HSE06 hybrid DFT predicts that Br2 Cs1 F1 H1 Rb3 (Pm, #6) has a theoretical band gap of 4.7 eV.
CAM-B3LYP predicts that CsRb2AsF6 (R3) (remark: without LO-TO splitting) has a highest zone-center phonon frequency of 513 cm-1.
SCAN predicts that Li3VO4 (C2/m) (remark: doubtful: it includes the strain energy of another functional's geometry) has a formation energy of -2.4 eV/atom.
LAK gives Ge1 Sb1 (Fm3̄m, #225) (remark: doubtful) a mean Fermi velocity of 14.43 10⁵ m/s.
HSE06+D3(BJ) predicts that BeTe (P-3m1) has a theoretical band gap of 2.6 eV. As measured, BeTe (zinc blende, F-43m) has a band gap of 2.8 eV (300 K, indirect, optical reflection).
r2SCAN meta-GGA predicts that In1 N6 Sc2 Y3 (C2/m, #12) (+3.6% uniaxial strain along [010]) has an energy relative to the unstrained cell of 13.10 meV/atom and a uniaxial stress, positive in tension of 8.260 GPa.
PET-OMat-S (machine-learned potential) predicts that In2Al3As5 (R3m) has a bulk modulus of 58 GPa.
r2SCAN meta-GGA gives AgAlO2 (Pna21) (+2.4% shear strain between [001] and [010]) a mean distance to the nearest neighbour of 1.904 Å, a shortest distance from Ag to its first shell of neighbours of 2.334 Å and a longest distance from Ag to its first shell of neighbours of 2.502 Å.
SevenNet-0 (machine-learned potential) gives Ge2 Sc1 Y1 (Pm, #6) a highest zone-centre vibration of the computed cell of 209.9 cm⁻¹ and an energy of mixing from ScGe and YGe in the Cmcm structure of 15.74 meV/atom.
r2SCAN meta-GGA gives Au2 Pt1 (P3̄m1, #164) a lattice constant a of 2.860 Å, a lattice constant c of 7.058 Å, a density of 19.56 g/cm³ and a mean distance to the nearest neighbour of 2.858 Å.
GAM gives Ni1 Si1 (Imma, #74) (on the lattice of NiAl) (remark: doubtful: it relaxed to a cell whose proportions differ from the given one's by over 8%) a density of states within about 0.2 eV of the Fermi level of 0.508 states/eV per atom and a mean Fermi velocity of 4.588 10⁵ m/s.
CAM-B3LYP gives Mg1 S3 Zn2 (P3m1, #156) a theoretical smallest direct gap of 6.257 eV.
r2SCAN meta-GGA predicts that Bi1 In2 Ni4 Sb1 Ti4 (I4̄, #82) has a lowest optical phonon at the zone centre (negative if imaginary) of 90.18 cm⁻¹.
r2SCAN meta-GGA gives Li2MgTiSe4 (P2/m) a formation energy of -1.4 eV/atom.
DFT (PBEsol) predicts that Cu4 Ni1 (I4/m, #87) (on the lattice of TiCu4) has a density of states within about 0.2 eV of the Fermi level of 0.469 states/eV per atom.
r2SCAN+D3(BJ) predicts that Cd1 Mg1 S3 Sn1 (P3m1, #156) (+1% biaxial strain in the (11-20) plane, other dimensions held) has a theoretical band gap of 0.9 eV.
PET-OMat-S (machine-learned potential) gives KLi2AsBr6 (R-3) an elastic constant C44 of 3.88 GPa, a Poisson's ratio (Hill average) of 0.275, a longitudinal speed of sound in a polycrystal of 2.561 km/s, a transverse speed of sound in a polycrystal of 1.428 km/s and an elastic Debye temperature of 149.0 K.
PET-MAD-S 1.6 (machine-learned potential) predicts that pyrite-type SnO2 (Pa-3) (+1% uniaxial strain along [111]) has a volume of 11 Å³/atom. Experiment gives unstrained SnO2 (P42/mnm) a volume of 11.91 Å³/atom (diffraction).
DFT (PBEsol) gives Al4 As1 Sb3 (P3m1, #156) (+3% uniaxial strain along [0001]) an energy relative to the unstrained cell of 7.904 meV/atom and a uniaxial stress, positive in tension of 3.075 GPa.
DFT (PBEsol) predicts that Ag2TiCrS4 (P2/m) (on the lattice of Na2TiCrS4) has a lowest optical phonon at the zone centre (negative if imaginary) of -52.50 cm⁻¹.
HSE06 hybrid DFT predicts that Cr1 Fe1 Ta2 (Fm3̄m, #225) (+3% biaxial strain in the (001) plane) has a volume of 15 Å³/atom.
LDA (VWN) predicts that Ag1 Cd2 Ga1 S2 Se2 (Fmm2, #42) (remark: doubtful: it includes the strain energy of another functional's geometry) has an energy of mixing from AgCd2GaS4 and AgCd2GaSe4 in the I-42m structure of 5.548 meV/atom.
HSE06 hybrid DFT gives N2 Sn1 Sr1 (I4̄2d, #122) (remark: without LO-TO splitting) a highest zone-center phonon frequency of 698 cm-1.
PET-OMat-S (machine-learned potential) predicts that Mg1 O3 Zn2 (Cmc2₁, #36) has a mean lattice thermal conductivity at 300 K of 24.71 W/(m K) and a mean lattice thermal conductivity at 300 K with a single isotope of each element of 26.20 W/(m K).